First-principles data

C5H10N2O7P2 (P-1), at p = 6 GPa
functional: HSE06+D3
electron effective mass m*: 3.04 m_0

CaB2O4 (Cccm)
functional: r2SCAN meta-GGA
electron effective mass m*: 1.17 m_0

GeS2 (I-42d)
functional: DFT (PBEsol)
electron effective mass m*: 0.82 m_0

C10H24N2O4 (C2/m)
functional: HSE06+D3(BJ)
electron effective mass m*: 4.10 m_0

rutile stannic oxide
functional: HSE06 hybrid DFT
electron effective mass m*: 0.23 m_0
observed: electron mass = 0.3 m_e (density-of-states)

C2H8CdI2N4Te2 (P21/c)
functional: r²SCAN+D3(BJ)
electron effective mass m*: 3.35 m_0

Tl2PdF3Br (Amm2), +2.25% shear strain between [001] and [100]
functional: vdW-DF-cx
electron effective mass m*: 0.92 m_0

NaCrSe2 (P-3m1)
functional: DFT (PBEsol)
electron effective mass m*: 0.37 m_0

tetragonal strontium titanium oxide, at p = 3 GPa
functional: r2SCAN meta-GGA
electron effective mass m*: 0.62 m_0
observed: SrTiO3 (I4/mcm) at ambient pressure: electron mass = 1.5 m_e (single crystal, quantum oscillations)

Br3F (Cmc21), at p = 4 GPa
functional: optPBE-vdW
electron effective mass m*: 0.41 m_0

In2GaBNP3 (P1), ε_biax = -2% in the (010) plane
functional: r2SCAN meta-GGA
electron effective mass m*: 0.18 m_0

B8 barium monoxide, at p = 12 GPa
functional: r2SCAN meta-GGA
electron effective mass m*: 0.49 m_0
observed: BaO (phase not stated) at ambient pressure: electron mass = 0.86 m_e (500 to 700 K, polaron, Hall mobility)